Calculated properties

According to HSE06, YGaSnSi (P4/mmm) (remark: without LO-TO splitting) has a highest zone-center phonon frequency of 289 cm⁻¹. At the rVV10 level, C10H2CuF12O4 (P-1) (under an applied pressure of 2 GPa) (remark: without LO-TO splitting) shows a highest zone-center phonon frequency of 3216 cm⁻¹. At the PET-OMat-S (machine-learned potential) level, CdSn2HgSe4 (P2/m) (remark: without LO-TO splitting) shows a highest zone-center phonon frequency of 134 cm⁻¹. According to PET-OMat-S (machine-learned potential), Co5AgCu (I4mm) (remark: without LO-TO splitting) has a highest zone-center phonon frequency of 258 cm⁻¹. At the PBEsol level, MgCo2Ge (P4/mmm) (remark: without LO-TO splitting) shows a highest zone-center phonon frequency of 389 cm⁻¹. According to PET-OMAD-S (machine-learned potential), Ba2In (P-62m) (remark: without LO-TO splitting) has a highest zone-center phonon frequency of 98 cm⁻¹. According to PET-OMAD-S (machine-learned potential), Pt2Pb5 (R-3m) (remark: without LO-TO splitting) has a highest zone-center phonon frequency of 104 cm⁻¹. At the r2SCAN level, ReCoIn (I4mm) (remark: without LO-TO splitting) shows a highest zone-center phonon frequency of 264 cm⁻¹. According to MACE-MPA-0+D3(BJ) (machine-learned potential), Bi4Ge3O12 (I4/mmm) (remark: without LO-TO splitting) has a highest zone-center phonon frequency of 784 cm⁻¹. When Bi4Ge3O12 (cubic eulytite, I-43d) is measured, the highest zone-centre phonon is 816 cm⁻¹ (single crystal, 300 K, polarized Raman). According to SevenNet-l3i5 (machine-learned potential), RbCu4Bi3 (P4/mmm) (remark: without LO-TO splitting) has a highest zone-center phonon frequency of 139 cm⁻¹. At the PET-OMat-S (machine-learned potential) level, SrMn2Al9 (P6/mmm) (remark: doubtful: it relaxed to a cell whose proportions differ from the given one's by over 8%; without LO-TO splitting) shows a highest zone-center phonon frequency of 428 cm⁻¹. According to r2SCAN+D3(BJ), C11H12FIN4O3 (P1) (under an applied pressure of 1 GPa) (remark: without LO-TO splitting) has a highest zone-center phonon frequency of 3714 cm⁻¹. According to PET-MAD-S 1.6+D3(BJ) (machine-learned potential), SrAuTeF (P4/nmm) (remark: without LO-TO splitting) has a highest zone-center phonon frequency of 264 cm⁻¹. According to SevenNet-l3i5+D3(BJ) (machine-learned potential), Tl2Al2Se3Te (Pm) (remark: without LO-TO splitting) has a highest zone-center phonon frequency of 393 cm⁻¹. According to MACE-MPA-0 (machine-learned potential), Ta3FePt (Cmme) (remark: without LO-TO splitting) has a highest zone-center phonon frequency of 186 cm⁻¹. According to MACE-MPA-0 (machine-learned potential), SrCa2Sn4 (Immm) (remark: without LO-TO splitting) has a highest zone-center phonon frequency of 159 cm⁻¹. According to r2SCAN+D3(BJ), C6Cl4S4 (P21/c) (remark: without LO-TO splitting) has a highest zone-center phonon frequency of 1599 cm⁻¹. At the MACE-MPA-0 (machine-learned potential) level, Zr4CrCN4 (Imm2) (remark: without LO-TO splitting) shows a highest zone-center phonon frequency of 554 cm⁻¹. According to MACE-MPA-0 (machine-learned potential), W2Ru3Ni (Cm) (remark: without LO-TO splitting) has a highest zone-center phonon frequency of 169 cm⁻¹. According to PBEsol, Mg3Cu4Ga (I4/mmm) (remark: without LO-TO splitting) has a highest zone-center phonon frequency of 299 cm⁻¹. At the SOGGA level, SrGaSiH (P3m1) (under biaxial strain of -1.2% in the (10-10) plane) (remark: doubtful: the differences between the cells may be largely numerical noise or rounding; without LO-TO splitting) shows a highest zone-center phonon frequency of 1097 cm⁻¹. At the PBEsol level, Ta2W3Co4 (P-3m1) (remark: without LO-TO splitting) shows a highest zone-center phonon frequency of 202 cm⁻¹. According to LDA, CBrN (P4/nmm) (under an applied pressure of 1.5 GPa) (remark: without LO-TO splitting) has a highest zone-center phonon frequency of 2210 cm⁻¹. Experimentally, CBrN (Pmmn) at ambient pressure has a highest zone-centre phonon of 2190 cm⁻¹ (polycrystal, 78 K, Raman). According to r2SCAN, Cd5ZnS4Te2 (P3m1) (remark: without LO-TO splitting) has a highest zone-center phonon frequency of 319 cm⁻¹. According to SevenNet-0 (machine-learned potential), CoPd2Sb8 (P-1) (remark: doubtful: it relaxed to a cell whose proportions differ from the given one's by over 8%; without LO-TO splitting) has a highest zone-center phonon frequency of 194 cm⁻¹. At the PET-OMat-S (machine-learned potential) level, Ru5Ni2Si4 (P3m1) (remark: without LO-TO splitting) shows a highest zone-center phonon frequency of 366 cm⁻¹. At the r2SCAN level, SrTiNiAs2 (I-4m2) (remark: without LO-TO splitting) shows a highest zone-center phonon frequency of 316 cm⁻¹. According to PBEsol, URhGa5 (P4/mmm) (under uniaxial strain of +2.4% in the [100] direction) (remark: without LO-TO splitting) has a highest zone-center phonon frequency of 259 cm⁻¹. At the PBEsol level, Rb4HClBr2 (P2/m) (remark: without LO-TO splitting) shows a highest zone-center phonon frequency of 450 cm⁻¹. At the PET-OMat-S (machine-learned potential) level, LuMgF5 (C2/c) (remark: without LO-TO splitting) shows a highest zone-center phonon frequency of 563 cm⁻¹. According to SevenNet-l3i5+D3(BJ) (machine-learned potential), C12Cl8N4O2 (C2/m) (remark: without LO-TO splitting) has a highest zone-center phonon frequency of 1665 cm⁻¹. According to MACE-MPA-0 (machine-learned potential), Hf2Pt3Mn3 (Pmmm) (remark: without LO-TO splitting) has a highest zone-center phonon frequency of 218 cm⁻¹.